DFT results

crystal  space group  case  method  calculated bandgap energy [eV]  experimental value
KSr2AsI2  P-6m2  -  DFT-PBEsol  0.97  -
MgCdZn2S4  Amm2  +3.6% biaxial strain in the (010) plane  revPBE  1.70  -
Sr2ZnN2 (strontium zinc nitride)  I4/mmm  +2% biaxial strain in the (001) plane  DFT-PBEsol  0.85  -
Zr3In2Ga3 intermetallic  P-6m2  -  DFT-PBEsol  0.00  -
Ru3PtPdNi intermetallic  Pmm2  -  DFT-PBEsol  0.00  -
W2IrCu intermetallic  Pmm2  -  DFT-PBEsol  0.00  -
ordered CdSe0.5Te0.5  R3m  -  DFT-PBEsol  0.15  -
wurtzite InSb  P63mc  -0.8% biaxial strain in the (0001) plane  PBEsol0  0.62  unstrained InSb (zinc blende, F-43m): band gap 0.23 eV (literature experimental data extrapolated to 0 K)
PbZnI4 (lead zinc iodide)  P3m1  -2.4% biaxial strain in the (0001) plane  HSE06@PBE  1.91  -
TiSn2S3Se3  P3m1  -1.5% biaxial strain in the (0001) plane  DFT-HSE06  0.73  -
2H-CuInO2  P63/mmc  -  revPBE  0.41  -
Sc2InGaSe6 (scandium indium gallium selenide)  R3  -2% biaxial strain in the (0001) plane  DFT-PBE  0.25  -
BaCaZr2O6 (barium calcium zirconium oxide)  Amm2  -  HSE06@PBE  5.27  -
Mo2SSe2Te  Cm  +2.4% uniaxial strain along [001], other dimensions held  r2SCAN+D3(BJ)  0.34  -
ordered ZnS0.5Se0.5  P3m1  -  GLLB-SC  2.59  -
BaK2S2 (barium potassium sulfide)  P-3m1  +0.5% uniaxial strain along [11-20]  B3PW91  4.23  -
BiSbTe3  R3m  at 1.5 GPa  HSEsol  0.22  -
ordered Sc0.5Al0.5N  P4/mmm  +2% uniaxial strain along [100]  B3LYP  2.24  -
InGaPAs  I212121  -  WC  0.18  -
Mo2Co3Pt3  Pmmm  -  DFT-PBEsol  0.00  -
InNbS4 (indium niobium sulfide)  P-6m2  +2.4% biaxial strain in the (0001) plane  MS2  0.00  -
ScGaSi2O7  C2  at 15 GPa  MS2  5.07  -
AgIn intermetallic  P3m1  -  DFT (LDA)  0.00  -
MgZnO2  P-4m2  -1.5% biaxial strain in the (001) plane  GW (G0W0@PBE)  3.60  Mg0.5Zn0.5O (alloy): band gap 4.5 eV (film, metastable solid solution)
AlTaO4 (aluminum tantalum oxide)  C2/c  +1.5% biaxial strain in the (001) plane  HSE06@PBE  5.38  -
La3RuAl2O9 (lanthanum ruthenium aluminum oxide)  Cmmm  -  DFT-PBEsol  0.00  -
K2PtC2  P-3m1  -  DFT-PBEsol  0.87  -
ordered Ge0.25Si0.75  P3m1  -1.2% biaxial strain in the (0001) plane  DFT-PBE  0.15  -
ordered In0.5Ga0.5N  P3m1  -  GW (G0W0@PBE)  0.54  In0.5Ga0.5N (alloy, wurtzite, P63mc): band gap 1.75 eV (film, 295 K, optical absorption)
BN  F-43m  -  WC  4.35  band gap 6.4 eV (zincblende, 300 K)
paraelectric LiNbO3  R-3c  at 8 GPa  HSE06@PBE  4.65  LiNbO3 (R3c) at ambient pressure: band gap 4.0 eV (approximate value)
Ca2TiSnO6 (calcium titanium tin oxide)  P4/mmm  at 12 GPa  DFT-r2SCAN  2.50  -